monoclinic PtPdSe$_{4}$ (P2$_{1}$/c, #14), under biaxial strain of +1% in the (001) plane / rev-vdW-DF2 / unit-cell edge length a: 5.983 Å / b lattice parameter: 7.869 Å / c: 5.766 Å / theoretical density: 7.554 g/cc / mean distance to the closest neighbouring atom: 2.455 Å / shortest Se–neighbor distance in the first coordination shell: 2.444 Å
AgBiCl$_{4}$, two-dimensional crystal / r2SCAN / conduction band minimum below the vacuum level: 4.42 eV
CsCl-type VRu / WC / DOS near E$_{F}$ (about ±0.2 eV): 1.632 states/eV per atom / Fermi-surface average of v$_{F}$: 2.962 10⁵ m/s
wurtzite AlP (P63mc) / LDA / elastic constant C$_{13}$: 44.40 GPa / elastic constant C$_{33}$: 181.4 GPa / elastic constant C$_{44}$: 38.76 GPa / polycrystalline Poisson's ratio ν (Hill average): 0.272 / Vickers hardness predicted by an empirical model: 7.203 GPa / longitudinal sound speed in the polycrystalline material: 7.955 km s⁻¹; vs measured: AlP (zincblende, F-43m): Knoop hardness = 500 kgf/mm², or 4.9 GPa
Sb2STe2, sheet / PBE+D3(BJ) (remark: doubtful) / valence band maximum below the vacuum level: 5.70 eV
LiCu4BiO4 (C2) / PBEsol / minimum optical phonon frequency ω$_{min}$ at the Γ point (imaginary modes negative): 55.91 1/cm
anti-Ruddlesden-Popper Sr$_{4}$P$_{2}$O (I4/mmm, #139), +4.5% (001) biaxial strain, out-of-plane dimension fixed / revPBE+D3(BJ) / direction-averaged hole mass m$_{h}$ (harmonic mean): 0.510 m_0
trigonal TiS$_{2}$ (P$\bar{3}$m1, #164) / LDA (remark: without LO-TO splitting) / top zone-centre optical mode: 394 1/cm
trigonal ZrSe$_{2}$ (P$\bar{3}$m1, #164) / PBE (remark: doubtful: so small a gap may close between the k-points) / calculated energy gap: 0.02 eV; vs measured: band gap = 1.18 eV
SiGe (Cm), +1% biaxial strain in the (001) plane / r2SCAN+rVV10 / average electron effective mass: 0.28 m_0
orthorhombic Co$_{7}$Cu$_{3}$ (Amm2, #38), +2% uniaxial deformation along [010] / PBEsol / unit-cell edge length a: 3.995 Å / b lattice parameter: 2.503 Å / c: 21.46 Å / theoretical density: 9.333 g/cc / mean distance to the closest neighbouring atom: 2.442 Å / shortest Co–neighbor distance in the first coordination shell: 2.416 Å
monoclinic WMoS$_{2}$Se$_{2}$ (Cm, #8), under biaxial strain of +1.5% in the (100) plane / PBE0@PBE / calculated direct band gap: 2.567 eV; vs measured: WMoS2Se2 (alloy, P63/mmc): optical gap = 1.74 eV (nanostructure, UV-Vis absorbance)
NaLiTa2O6 (R3) / PBE / direction-averaged hole mass m$_{h}$ (harmonic mean): 2.671 m_0 / Voigt–Reuss–Hill shear modulus: 71.65 GPa / Hill-averaged Young's modulus: 175.6 GPa / elastic constant C$_{11}$: 204.6 GPa / elastic constant C$_{12}$: 41.16 GPa
hexagonal GaN (P6$_{3}$/mmc, #194) / LDA / average high-frequency dielectric constant: 8.572; vs measured: GaN (wurtzite, P63mc): electronic permittivity = 5.35 (high-frequency)
rhombohedral CdHgAsI (R3m, #160), -3% (0001) biaxial strain, out-of-plane dimension fixed / LDA / mean distance to the closest neighbouring atom: 2.597 Å / shortest Cd–neighbor distance in the first coordination shell: 2.513 Å / longest Cd–X distance (X = first-shell neighbor): 2.513 Å
monoclinic GaAl$_{3}$N$_{4}$ (Cm, #8) / PBEsol / average electron effective mass: 0.27 m_0
cubic BiPd (Pm$\bar{3}$m, #221) / PBEsol / DOS near E$_{F}$ (about ±0.2 eV): 0.395 states/eV per atom / Fermi-surface average of v$_{F}$: 10.11 10⁵ m/s
tetragonal TaSbS$_{5}$ (I4mm, #107) / PBE / V/N: 36.4 A^3/atom
trigonal CoZnO$_{2}$ (P3m1, #156), under biaxial strain of -2.4% in the (0001) plane / PBEsol / strain along the (0001) plane normal: 2.436 %
GaB3SbAs3 (Ima2), Cm order with 42% unlike pairs / PBE+D3(BJ) (remark: doubtful: it includes the strain energy of another functional's geometry) / enthalpy of formation: 0.23 eV per atom
monoclinic PdPt$_{3}$Te$_{4}$ (Cm, #8) / PBE+D3(BJ) / shortest Pd–neighbor distance in the first coordination shell: 2.612 Å / longest Pd–X distance (X = first-shell neighbor): 2.713 Å
trigonal In$_{2}$PAs (P3m1, #156) / PBE / V/N: 28.0 A^3/atom
hexagonal Ti$_{3}$Al$_{3}$C$_{5}$ (P6$_{3}$/mmc, #194) / vdW-DF-C09 / DOS near E$_{F}$ (about ±0.4 eV): 0.135 states/eV per atom
monoclinic ScGaSi$_{2}$O$_{7}$ (C2, #5), lattice fixed to that of ScInSi$_{2}$O$_{7}$ / PBE0 / calculated direct band gap: 6.164 eV
SnC (P63mc), -3% uniaxial strain along [1-100] / PET-OMat-S (machine-learned potential) / V/N: 16.1 A^3/atom
hexagonal Ru$_{2}$VN$_{3}$ (P$\bar{6}$, #174) / PET-OMat-S (machine-learned potential) (remark: without LO-TO splitting) / top zone-centre optical mode: 623 1/cm
antiperovskite Fe$_{3}$GaC, treated as non-magnetic / LDA (remark: doubtful: it includes the strain energy of another functional's geometry) / E − E$_{FM}$ (reference started ferromagnetic): 50.46 meV per Fe atom
trigonal Cd$_{2}$Zn$_{2}$S$_{3}$Se (P3m1, #156), lattice fixed to that of Mg$_{2}$Zn$_{2}$S$_{3}$Se / PBE / calculated direct band gap: 0.816 eV
Si7C (C2/m) / Tersoff (force field) / V/N: 17.1 A^3/atom
hexagonal BaSi$_{2}$ (P6/mmm, #191), +0.5% uniaxial deformation along [1$\bar{1}$00] / PBEsol / DOS near E$_{F}$ (about ±0.2 eV): 0.570 states/eV per atom / E$_{strained}$ − E$_{unstrained}$: 0.085 meV per atom / uniaxial stress (tension positive): 0.130 GPa
tetragonal WO3 (P4/ncc) / PBEsol / enthalpy of formation: -2.20 eV per atom; vs measured: WO3 (monoclinic, P21/c): formation enthalpy = -842.7 kJ/mol (298 K)
monoclinic ZrTi$_{3}$N$_{4}$ (C2/m, #12), under biaxial strain of +3% in the (010) plane / GFN1-xTB (tight binding) / E$_{strained}$ − E$_{unstrained}$: 22.68 meV per atom / avg. in-plane stress (+ = tension): 12.15 GPa